Crystal & Space group & System & Functional & Cell volume per atom [A^3/atom] & measured \\
\hline
Pt5PdGe2Si & Amm2 & +1.6% biaxial strain parallel to (001) & GGA-PBEsol & 15.0 & - \\
LaLuAl2O6 & R32 & +1% uniaxial strain parallel to [0001] & MACE-MPA-0+D3(BJ) (machine-learned potential) & 10.5 & - \\
CaHgOS & P63mc & +1.6% biaxial strain parallel to (0001) & SevenNet-0 (machine-learned potential) & 20.9 & - \\
Ca2BiTaO6 & I4/m & - & optB88-vdW & 14.3 & - \\
LaRu2P2 & I4/mmm & -1.2% biaxial strain parallel to (110) & CHGNet 0.3.0 (machine-learned potential) & 17.7 & - \\
Na4Mn4PAs3 & P4mm & -0.8% biaxial strain parallel to (100) & SevenNet-l3i5 (machine-learned potential) & 18.2 & - \\
NbSi3C4 & P-4m2 & - & MACE-MPA-0 (machine-learned potential) & 11.4 & - \\
NbMoAs4 & Cm & +2.4% uniaxial strain parallel to [010] & r²SCAN & 17.8 & - \\
TaNbSe5 & P1 & - & GGA-PBEsol & 26.0 & - \\
WP2 & Cmc21 & +0.5% biaxial strain in the (100) plane & CHGNet 0.3.0 (machine-learned potential) & 15.1 & unstrained WP2 (Cmc21): volume = 14.64 Å³/atom (diffraction) \\
PdNiSi2 & P21/m & +1.5% biaxial strain in the (001) plane & GGA-PBEsol & 13.5 & - \\
monoclinic LiYO2 & - & +2.4% biaxial strain parallel to (001) & PET-OMat-S (machine-learned potential) & 13.5 & unstrained LiYO2 (P21/c): volume = 12.87 Å³/atom (diffraction) \\